Calculated properties

At the r²SCAN level, Ag3InF6 (silver indium fluoride) (R-3c) shows an electronic dielectric constant of 2.78, an ionic permittivity of 4.39, a RI of 1.67, a double refraction of 0.025, a reflectivity below the band gap of 0.063 and an electronic polarisability of 14.0 Å³ per formula unit.

At the r²SCAN level, Cs2CaH4 (cesium calcium hydride) (I4/mmm) shows an electronic dielectric constant of 3.02, an ionic permittivity of 4.78, a RI of 1.74, a double refraction of 0.013, a reflectivity below the band gap of 0.073 and an electronic polarisability of 15.7 Å³ per formula unit.

According to r2SCAN and r2SCAN+rVV10, Ag3PSe4 (I-42m) (remark: has imaginary modes) has an electronic dielectric constant of 8.89, a RI of 2.98, a double refraction of 0.004, a reflectivity below the band gap of 0.248, an electronic polarisability of 34.1 Å³ per formula unit and a maximum polar-mode LO frequency ωLO of 393 cm⁻¹.

According to HSE, BiInS3 (bismuth indium sulfide) (P2_1/m) has an electronic dielectric constant of 8.58, a RI of 2.93, a double refraction of 0.515, a reflectivity below the band gap of 0.241 and an electronic polarisability of 21.2 Å³ per formula unit.

According to HSE, NaCHN4·H2O (Pmma) has an electronic dielectric constant of 2.33, a RI of 1.53, a double refraction of 0.205, a reflectivity below the band gap of 0.043 and an electronic polarisability of 7.35 Å³ per formula unit.

According to r²SCAN, SmSnF7 (samarium tin fluoride) (P2_1/c) has an electronic dielectric constant of 2.19, an ionic permittivity of 3.91, a RI of 1.48, a double refraction of 0.006, a reflectivity below the band gap of 0.037 and an electronic polarisability of 9.27 Å³ per formula unit.

At the HSE level, descloizite (PbZnVO4(OH)) shows an electronic dielectric constant of 4.31, a RI of 2.08, a double refraction of 0.077, a reflectivity below the band gap of 0.122 and an electronic polarisability of 13.5 Å³ per formula unit. Experimentally, PbZnVO4(OH) (Pnma) has a size of the birefringence of 0.165 (descloizite).

According to PBEsol+U, MgZnRhO4 (magnesium zinc rhodium oxide) (Imma) has an electronic dielectric constant of 7.66, an ionic permittivity of 5.56, a RI of 2.77, a double refraction of 0.538, a reflectivity below the band gap of 0.220 and an electronic polarisability of 12.3 Å³ per formula unit.

According to r²SCAN, CaZr(SO4)3 (R3c) has an electronic dielectric constant of 2.48, an ionic permittivity of 4.76, a RI of 1.57, a double refraction of 0.006, a reflectivity below the band gap of 0.050 and an electronic polarisability of 21.7 Å³ per formula unit.

According to r2SCAN and HSE06, Gd2CuO4 (Cmce) has an electronic dielectric constant of 4.66, an ionic permittivity of 11.4, a RI of 2.16, a double refraction of 0.257, a reflectivity below the band gap of 0.135 and an electronic polarisability of 11.8 Å³ per formula unit. In experiments on Gd2CuO4 (I4/mmm), the electronic permittivity is 5.9 (single crystal, in the basal plane, 300 K, infrared reflectance).

According to HSE, BaGe(BO3)2 (R-3) has an electronic dielectric constant of 3.00, a RI of 1.73, a double refraction of 0.089, a reflectivity below the band gap of 0.072 and an electronic polarisability of 11.2 Å³ per formula unit.

At the HSE level, MgTi4O8 (magnesium titanium oxide) (P1) shows an electronic dielectric constant of 5.28, a RI of 2.30, a double refraction of 0.242, a reflectivity below the band gap of 0.155 and an electronic polarisability of 22.0 Å³ per formula unit.

At the r²SCAN level, InO(OH) (Pmn2_1) shows an electronic dielectric constant of 3.85, an ionic permittivity of 6.46, a RI of 1.96, a double refraction of 0.017, a reflectivity below the band gap of 0.105 and an electronic polarisability of 4.67 Å³ per formula unit.

At the HSE level, CaTi2O5 (calcium titanium oxide) (C2) shows an electronic dielectric constant of 4.47, a RI of 2.11, a double refraction of 0.127, a reflectivity below the band gap of 0.128 and an electronic polarisability of 12.2 Å³ per formula unit.

According to r²SCAN, double perovskite Sr2InNbO6 (P2_1/c) has an electronic dielectric constant of 4.33, an ionic permittivity of 20.5, a RI of 2.08, a double refraction of 0.009, a reflectivity below the band gap of 0.123 and an electronic polarisability of 16.9 Å³ per formula unit.

According to HSE, LiH2AsO4 (Pna2_1) has an electronic dielectric constant of 2.34, a RI of 1.53, a double refraction of 0.028, a reflectivity below the band gap of 0.044 and an electronic polarisability of 6.65 Å³ per formula unit.

At the PBEsol+U level, V3MoO6 (vanadium molybdenum oxide) (R3) shows an electronic dielectric constant of 7.86, an ionic permittivity of 9.08, a RI of 2.80, a double refraction of 0.030, a reflectivity below the band gap of 0.225 and an electronic polarisability of 17.4 Å³ per formula unit.

According to HSE, C4H7LiO2 (P2_1/c) has an electronic dielectric constant of 2.24, a RI of 1.50, a double refraction of 0.080, a reflectivity below the band gap of 0.040 and an electronic polarisability of 8.50 Å³ per formula unit.

According to HSE, Rb3PtH5 (P4/mbm) has an electronic dielectric constant of 2.95, a RI of 1.72, a double refraction of 0.044, a reflectivity below the band gap of 0.070 and an electronic polarisability of 16.8 Å³ per formula unit.

According to HSE, monazite-type PbSeO4 has an electronic dielectric constant of 3.63, a RI of 1.91, a double refraction of 0.063, a reflectivity below the band gap of 0.097 and an electronic polarisability of 10.1 Å³ per formula unit. As measured, it has a refractive index of 1.98 (at 589 nm, greatest principal value).

According to r2SCAN and HSE06, LaMnSbO (P4/nmm) has an electronic dielectric constant of 8.58, an ionic permittivity of 11.7, a RI of 2.93, a double refraction of 0.347, a reflectivity below the band gap of 0.241 and an electronic polarisability of 14.8 Å³ per formula unit.

According to r²SCAN, CuInZrSe2S (Cmcm) has an electronic dielectric constant of 13.6, an ionic permittivity of 46.1, a RI of 3.69, a double refraction of 0.309, a reflectivity below the band gap of 0.329 and an electronic polarisability of 25.9 Å³ per formula unit.

According to HSE, Rb2LaNb2O7Cl (P4/mmm) has an electronic dielectric constant of 3.52, a RI of 1.87, a double refraction of 0.126, a reflectivity below the band gap of 0.093 and an electronic polarisability of 24.8 Å³ per formula unit.

According to HSE, BiNbF10 (bismuth niobium fluoride) (P-1) has an electronic dielectric constant of 2.26, a RI of 1.50, a double refraction of 0.021, a reflectivity below the band gap of 0.041 and an electronic polarisability of 12.5 Å³ per formula unit.